| Compound | Symmetry | observed | Theory | Result |
|---|---|---|---|---|
| Cu10MgO2(PO4)6 | P-1 | - | r2SCAN shifted to the HSE06 gap | n(589 nm) nearly ⊥ ab 1.77; n(589 nm) at 15° from the a axis 1.89; principal refractive index at 589 nm (15° from b) 1.92 |
| RhS2O6F2 | #2 | - | r2SCAN+rVV10 shifted to the HSE06 gap | refractive index at 17° from [001] at a wavelength of 589 nm 1.60; principal refractive index at 589 nm (47° from b) 1.69; n(589 nm) at 15° from the a axis 1.73 |
| Rb2IF | #129 | - | r2SCAN+rVV10 shifted to the HSE06 gap | refractive index at 589 nm (E ⊥ c) 1.67; refractive index n in the crystallographic c direction at λ = 589 nm 1.65 |
| Yb2CoS2O14Te2 | #2 | - | r2SCAN+U shifted to the HSE06 gap | refractive index at 25° from [001] at a wavelength of 589 nm 1.70; principal refractive index at 589 nm (46° from b) 1.78; principal refractive index at 589 nm (axis close to the bc-plane normal) 1.79 |
| K4Tl3ScO8 | R-3m | - | r2SCAN shifted to the HSE06 gap | refractive index at 589 nm (E ⊥ c) 2.21; refractive index n in the crystallographic c direction at λ = 589 nm 2.03 |
| NiO2H2 | #8 | NiO2H2 (P-3m1): refractive index 1.759 (at 589 nm, in the basal plane, immersion) | r2SCAN+U shifted to the HSE06 gap | n(589 nm) at 5° from the a axis 1.79; n(589 nm) nearly ⊥ ab 1.80; refractive index n along [010] at λ = 589 nm 1.81 |
| Zn3LaP3 | #62 | - | r2SCAN shifted to the HSE06 gap | refractive index n along [100] at λ = 589 nm 4.40; refractive index n along [010] at λ = 589 nm 4.22; refractive index n in the crystallographic c direction at λ = 589 nm 4.16 |
| KBiP2Se6 | P21 | - | r2SCAN shifted to the HSE06 gap with spin–orbit coupling | n(589 nm) at 23° from the a axis 3.55; refractive index at 25° from [001] at a wavelength of 589 nm 3.65; refractive index n along [010] at λ = 589 nm 3.78 |
| KTe2O6 | #12 | - | r2SCAN shifted to the HSE06 gap | refractive index at 589 nm normal to the bc plane 1.95; refractive index n along [010] at λ = 589 nm 2.04; refractive index n in the crystallographic c direction at λ = 589 nm 2.08 |
| SnZrS3 | #62 | - | r2SCAN+rVV10 shifted to the HSE06 gap | refractive index n along [100] at λ = 589 nm 3.42; refractive index n along [010] at λ = 589 nm 3.51; refractive index n in the crystallographic c direction at λ = 589 nm 3.42 |
| C12H8S4 | #2 | - | r2SCAN+rVV10 shifted to the HSE06 gap | principal refractive index at 589 nm (39° from b) 1.82; n(589 nm) at 15° from the a axis 2.07; n(589 nm) nearly ⊥ ab 2.35 |
| TlCs2SbBr6 | #14 | - | r2SCAN shifted to the HSE06 gap with spin–orbit coupling | refractive index n along [100] at λ = 589 nm 2.28; refractive index n along [010] at λ = 589 nm 2.39; RI (λ = 589 nm, ⊥ ab plane) 2.61 |